Calculated properties

| compound | space group | case | method | result | experiment |
|---|---|---|---|---|---|
| HgCoC4N4S4 | C2 | - | HISS | calculated largest energy gap near the Fermi level 3.963 eV; calculated energy separation between the highest filled and lowest empty states 3.963 eV; maximum local spin moment 2.587 μ_B | - |
| MgCd2S2Se | Imm2 | Bi substituting for Se, 1 in 5 | hybrid DFT (HSE06) | calculated largest energy gap near the Fermi level 0.938 eV; calculated energy separation between the highest filled and lowest empty states 0.938 eV; total magnetic moment per cell 1 μ_B; maximum local spin moment 0.292 μ_B | - |
| monoclinic CsBiO2 | C2/c, monoclinic | - | PBEsol0 | calculated largest energy gap near the Fermi level 4.061 eV; calculated energy separation between the highest filled and lowest empty states 4.061 eV | - |
| MgBrAt | C2/m | - | r²SCAN+D3(BJ) | calculated largest energy gap near the Fermi level 3.314 eV; calculated energy separation between the highest filled and lowest empty states 3.314 eV | - |
| pyrite-type SiN2 | - | substitutional B on the N site, substitution level 1/16 | DFT-PBEsol | calculated largest energy gap near the Fermi level 2.785 eV; calculated energy separation between the highest filled and lowest empty states 0.000 eV | - |
| chalcopyrite silver aluminum diselenide | - | substitutional Te on the Se site, substitution level 1/16 | hybrid DFT (HSE06) | calculated largest energy gap near the Fermi level 2.234 eV; calculated energy separation between the highest filled and lowest empty states 2.234 eV | undoped AgAlSe2 (I-42d): band gap = 2.55 eV |
| alpha-aluminum trifluoride | - | - | DFT-PBEsol | calculated largest energy gap near the Fermi level 7.787 eV; calculated energy separation between the highest filled and lowest empty states 7.787 eV | band gap = 11.0 eV (approximate value) |
| monoclinic Al5As4Sb | Cm, monoclinic | substitutional Te on the As site (site 2 of 4), substitution level 1/20 | hybrid DFT (HSE06) | calculated largest energy gap near the Fermi level 1.633 eV; calculated energy separation between the highest filled and lowest empty states 0.000 eV | - |